tetradymite-type Sb2SeTe2, -2% biaxial strain in the (0001) plane
functional: LDA (VWN)
calculated energy gap: 0.00 eV
expt.: unstrained Sb2SeTe2 (R-3m): band gap 0.34 eV (296 K, optical transmission)

NbSeTe in P-6m2
functional: PBE+D3(BJ)
atomic volume: 23.2 Å³/atom

MoAg in Cmmm, orthorhombic
functional: optB88-vdW
atomic volume: 16.4 Å³/atom

AgMn6VO12 in R-3, rhombohedral
functional: PBE+U
formation energy: -1.89 eV atom⁻¹

NaCoMo2O8 in P-1, triclinic
functional: PBE+U
cell parameter a: 5.342 Å
cell parameter along the b axis: 5.619 Å
lattice parameter c: 13.99 Å

Cs2NaYCl6 in Fm-3m, cubic, on the lattice of Cs2NaLaCl6
functional: PET-MAD-S 1.6 (machine-learned potential)
B_0: 14 GPa

NaGaSe2 in I4/mcm, tetragonal
functional: GGA-PBEsol
crystal density: 4.629 g cm⁻³
avg. NN distance r_NN: 2.628 Å
cell parameter a: 7.525 Å
lattice parameter c: 6.352 Å
mean first-shell distance ⟨R⟩ for the Na site: 3.193 Å

rocksalt InN
functional: PW91
remark: doubtful: so small a gap may close between the k-points
calculated energy gap: 0.03 eV
expt.: InN (P63mc): band gap 0.7 eV (approximate)